Calculated properties

When Ti$_3$W$_4$Ta in Cmmm, no. 65 is calculated with r²SCAN, the heat of formation is 0.01 eV/atom.
We ran revPBE on ilmenite-type TaLiO$_3$ in R-3, no. 148 and found that its heat of formation is -2.63 eV/atom. Experiment gives TaLiO3 (rhombohedral, R3c) a formation enthalpy of -1416 kJ/mol (powder, 298 K, oxide melt solution calorimetry with thermochemical cycle).